Computed values

Dy5P4S (space group I4/m)
functional: DFT (r2SCAN)
density: 7.20 g/cm³
energy above competing phases: -2 meV/atom
states at Fermi level: 0.17 per eV per atom

eta-phase (Nb3Ni2Si)
functional: DFT (PBEsol)
formation energy: -0.45 eV per atom

Ag2Ba5Bi (space group I4/mcm)
functional: DFT (r2SCAN)
density: 5.59 g/cm³
energy above competing phases: 24 meV/atom
cohesive energy: 2.77 eV/atom
states at Fermi level: 0.54 per eV per atom

chalcopyrite AgGaSe2 (space group I-42d)
functional: Boltzmann equation in r²SCAN+rVV10
share of the lattice thermal conductivity that is tunnelling between modes at 300 K by the Boltzmann equation in r2SCAN: 20.00 %
ratio of the best direction's lattice thermal conductivity to the worst's at 300 K by the Boltzmann equation in r2SCAN: 1.14
lattice thermal conductivity in its worst direction at 300 K by the Boltzmann equation in r2SCAN: 0.61 W/(m K)
mean width of the phonons, as a share of their frequency, at 300 K by the Boltzmann equation in r2SCAN: 5.50 %
mean lattice thermal conductivity in r2SCAN with dispersion forces at 300 K: 0.70 W/(m K)
lab value: thermal conductivity 1.1 W/(m K) (295 K, earlier value)

orthorhombic GaO5ScSr2
functional: r²SCAN+rVV10
formation energy: -3.13 eV per atom

Cu5Ge (space group R32), (0001) surface
functional: DFT (PBEsol)
surface energy: 1.35 J/m²

La3Sn (space group Pm-3m)
functional: r²SCAN+rVV10
remark: the magnetic order is undecided
largest atomic moment: 0.13 μB
magnetisation: 0.06 T
size of the spin polarisation at Fermi level: 8 %
lead of parallel spins over the best other order: 1 meV per magnetic atom

Sb3Se3Te (space group I-43m)
functional: r²SCAN+rVV10
density: 5.93 g/cm³
energy above competing phases: 90 meV/atom
cohesive energy: 2.86 eV/atom
states at Fermi level: 0.31 per eV per atom

HgMg4S5 (space group R3m)
functional: r²SCAN+rVV10
formation energy: -1.35 eV per atom

Ba3Ir2O9 (space group R-3c)
functional: DFT (r2SCAN)
largest atomic moment: 0.96 μB
magnetisation: 0.00 T
lead of parallel spins over the best other order: -78 meV per magnetic atom

Hf2NTi (space group Immm)
functional: DFT (r2SCAN)
density: 10.72 g/cm³
energy above competing phases: 60 meV/atom
cohesive energy: 6.57 eV/atom
states at Fermi level: 0.45 per eV per atom

InS4Zr2 (space group P2/m)
functional: DFT (r2SCAN)
calculated band gap: 0.00 eV